Simulation summary

Cd₃SeTe₂ (P3̄m1) | HSE06 | V/N 26.3 Å³ per atom
MgZn2F6 (P-31m) | SevenNet-l3i5+D3(BJ) (machine-learned potential) | V/N 11.4 Å³ per atom
ordered AlP₀.₂Sb₀.₈ (R3m), 1.5 GPa | LDA | V/N 26.4 Å³ per atom
rock-salt GaTe (Fm-3m), +2.25% biaxial strain in the (001) plane | optPBE-vdW | V/N 27.4 Å³ per atom; vs measured: unstrained GaTe (C2/m): volume = 29.94 Å³/atom (diffraction)
AgLi₃Ba₄P₄ (Imm2) | r2SCAN+rVV10 | V/N 25.4 Å³ per atom
Sr2BN2Cl (R-3m) | BEEF-vdW | V/N 21.6 Å³ per atom; vs measured: Sr2BN2Cl (Pnma): volume = 19.87 Å³/atom (diffraction)
CuSrSeF (P4/nmm) | r²SCAN | V/N 18.2 Å³ per atom; vs measured: volume = 18.25 Å³/atom (diffraction)
ZrIn6 (Fm-3m) | MACE-MPA-0 (machine-learned potential) | V/N 25.6 Å³ per atom
AlPdNb (I4mm) | r2SCAN+SOC | V/N 15.5 Å³ per atom
CdKCsO₂ (C2/m) | MACE-MPA-0 (machine-learned potential) | V/N 24.7 Å³ per atom
Pt (platinum) (Fm3̄m), ε_biax = +2.25% in the (111) plane | r2SCAN+SOC | V/N 15.6 Å³ per atom; vs measured: unstrained Pt (Fm-3m): volume = 15.08 Å³/atom (diffraction)
CdIn2S4 (P-42m) | r²SCAN | V/N 26.1 Å³ per atom; vs measured: CdIn2S4 (Fd-3m): volume = 22.48 Å³/atom (diffraction)
orthorhombic iridium monosilicide | PBEsol | V/N 14.0 Å³ per atom; vs measured: volume = 13.99 Å³/atom (diffraction)
BeLi₂Si (F4̄3m) | SCAN | V/N 11.8 Å³ per atom
YZn₃ (Pm3̄m) | TM | V/N 18.1 Å³ per atom; vs measured: YZn3 (Pnma): volume = 18.62 Å³/atom (diffraction)
La2RhC (Immm) | MACE-MPA-0 (machine-learned potential) | V/N 26.4 Å³ per atom